PbW2Re2O12 [Fmmm], (100) surface
functional: r2SCAN
surface energy: 0.77 J/m²

Cu₂Lu₂O₅ [Pna2₁]
functional: r2SCAN
bulk modulus: 140 GPa

Bi₃La₃O₁₁ [Pn3̄]
functional: r2SCAN
net moment: 0.00 μB per atom

Be₅BaAs₂P₂ [I4̄m2], temperature: 300
functional: Boltzmann equation in PET-MAD, on a structure that the potential relaxed and DFT didn't
share of the lattice thermal conductivity that is tunnelling between modes at 300 K by the Boltzmann equation in a learned potential: 5.55 %
share of the heat-carrying phonons' scattering that is by four-phonon collisions at 300 K by the Boltzmann equation in a learned potential: 6.9 %
free path beyond which half of the heat is carried at 300 K by the Boltzmann equation in a learned potential: 12.3 nm
lattice thermal conductivity along a at 300 K by the Boltzmann equation in a learned potential: 7.47 W/(m K)
lattice thermal conductivity along b at 300 K by the Boltzmann equation in a learned potential: 7.47 W/(m K)
lattice thermal conductivity along c at 300 K by the Boltzmann equation in a learned potential: 2.49 W/(m K)

V₂S₅ [Fdd2]
functional: r2SCAN
net moment: 0.00 μB per atom

Sb2B3N3 [P321]
functional: r²SCAN+rVV10
calculated band gap: 0.96 eV

PdCa₉ [P3̄m1]
functional: r2SCAN
energy of formation: -0.13 eV per atom

Be₆CuCo [Fm3̄m]
functional: r2SCAN
volume: 8.6 Å³ per atom

InTe₃ [Im3̄m], (310) slab
functional: r²SCAN+rVV10
work function: 4.41 eV

Co2FeGa [Fm-3m]
functional: r2SCAN
largest atomic moment: 2.95 μB
magnetisation: 1.32 T
size of the spin polarisation at Fermi level: 6 %
measured: saturation moment per atom 1.26 μB

In₄CaSrSb₂As₂ [P2₁/m], (001) slab
functional: r²SCAN+rVV10
ionization potential: 4.68 eV

BiSnPtIr₂Hf₂ScTe [Imm2]
functional: r2SCAN
energy of formation: -0.95 eV per atom

GaLiAs₄ [P4₁]
functional: r²SCANh
calculated band gap: 1.71 eV

Po₃Te₂ [R3̄m]
functional: rev-vdW-DF2
net moment: 0.00 μB per atom

BaHf(BO3)2 [R-3]
functional: r²SCAN0
calculated least direct gap: 7.85 eV
density: 5.58 g/cm³
energy above competing phases: -32 meV/atom

Ca2TeSe [R-3m]
functional: HSE06
calculated least direct gap: 3.28 eV